Simulation summary

Q: What does optB86b-vdW give for Si_B (site 3 of 3) in AlBAs2 in Cm (1 in 8)?
A: The computed largest gap near EF is 0.275 eV and the computed energy gap between occupied and unoccupied states is 0.000 eV.

Q: What does HSE06 give for a two-dimensional crystal of molybdenum dichloride dioxide (MoO2Cl2)?
A: The computed largest gap near EF is 3.418 eV and the computed energy gap between occupied and unoccupied states is 3.418 eV.

Q: What does HSE06 give for WMo2Te6 in P-6m2?
A: The computed largest gap near EF is 1.236 eV and the computed energy gap between occupied and unoccupied states is 1.236 eV.

Q: What does HISS give for Ti_V in magnesium metavanadate (MgV2O6) in C2/m (1 in 12) (remark: doubtful: a label or description may not fit the structure that was computed)?
A: The computed largest gap near EF is 2.598 eV and the computed energy gap between occupied and unoccupied states is 2.598 eV.

Q: What does HSE06 give for W_Ag in orthorhombic AgCNS (1 in 8) (remark: doubtful: a hybrid seldom loses a moment, so this one has probably kept a false state from its start)?
A: The computed largest gap near EF is 1.763 eV, the computed energy gap between occupied and unoccupied states is 0.000 eV, the net spin magnetic moment per cell is 0.000 μB and the maximum local spin moment is 0.000 μB.
In the lab, AgCNS (C2/c) shows a band gap of 3.4 eV (powder, nanostructure, diffuse reflectance).

Q: What does DD-RSH-CAM give for SrCaZnP2 in Cmc2_1?
A: The computed largest gap near EF is 1.625 eV and the computed energy gap between occupied and unoccupied states is 1.625 eV.

Task: estimate the v2-sregTM result for Cl_Br (4-fold site) in TlSnBr3 in Cmcm (1 in 18).
Answer: computed largest gap near EF 1.952 eV and computed energy gap between occupied and unoccupied states 1.952 eV

Q: What does HSE06 give for Sn2WMoS8 in P-6m2?
A: The computed largest gap near EF is 0.373 eV and the computed energy gap between occupied and unoccupied states is 0.373 eV.